Computed values

Formula  Symmetry  System  Method  Cell volume per atom [Å³ per atom]  observed
Al6 S7  P2$_{1}$/m, No. 11  under 6 GPa  DFT-PBEsol  16.3  -
ordered Mg$_{0.2}$Zn$_{0.8}$O  I-4m2, No. 119  -  SevenNet-0 (machine-learned potential)  12.4  -
Cd1 Pb1 S2  I4/mcm, No. 140  under 1.5 GPa  SevenNet-0 (machine-learned potential)  22.8  -
Li3 S2 Se1  P4/mmm, No. 123  under 20 GPa  DFT-PBE  12.4  -
Fe2 O6 Pb1 Sn1  P4/mmm, No. 123  -  DFT (r2SCAN)  11.4  -
Mg2 Mn1 Ni1  P6$_{3}$cm, No. 185  -  DFT-PBE  16.3  -
Al1 N3 Sc2  Immm, No. 71  -  DFT (r2SCAN)  10.5  -
W3MoO12  I4mm  at 6 GPa  DFT-PBEsol  13.5  -
Na1 O1 Tl1  P6$_{3}$mc, No. 186  +1% equibiaxial strain in (0001)  DFT (r2SCAN)  20.4  -
ferroelectric LiNbO$_{3}$  -  +2.4% equibiaxial strain in (11-20)  revPBE  11.6  unstrained LiNbO3 (R3c): volume 10.63 Å³/atom (293 K, diffraction)
Ga2AsN  R3m  -  DFT-PBE  17.4  -
Ga4AlP5  R3m  -  PET-OMat-S (machine-learned potential)  20.9  -
Hf4 S5 Se1 Te2  P3m1, No. 156  under 2 GPa  PBE+D3(BJ)  22.4  -
Cl1 Cr2 N1  P3m1, No. 156  -  PET-OMat-S (machine-learned potential)  14.1  -
Cd1 O2 Sn1  Imma, No. 74  -  PBE+D3(BJ)  17.0  -
Ba1 Ta1 Te3  P6$_{3}$/mmc, No. 194  -  DFT-PBEsol  31.1  -
B1 N6 Sc5  P3m1, No. 156  -  DFT-PBEsol  12.9  -
CuAu-ordered In$_{0.5}$Ga$_{0.5}$P  -  -  r²SCAN+rVV10+SOC  22.7  -
Al1 Cu2 Rh1  P4/mmm, No. 123  -  DFT-PBEsol  12.4  -
Hf1 Mo1 Ni1  Imma, No. 74  -1% equibiaxial strain in (001)  DFT-PBEsol  15.4  -
marcasite FeTe2  Pnnm  -2% uniaxial strain along [010]  DFT-PBEsol  20.1  unstrained FeTe2 (Pnnm): volume 21.44 Å³/atom (diffraction)
Ba6 Li1 N2 Na1  P-6m2, No. 187  +3% equibiaxial strain in (0001)  RPBE  43.9  -
ordered Sc$_{0.5}$Ga$_{0.5}$N  R-3m, No. 166  -  DFT-PBE  10.7  -
ordered Hf$_{0.25}$Zr$_{0.75}$O$_{2}$  Pmm2, No. 25  -2% equibiaxial strain in (001)  DFT-PBEsol  10.7  -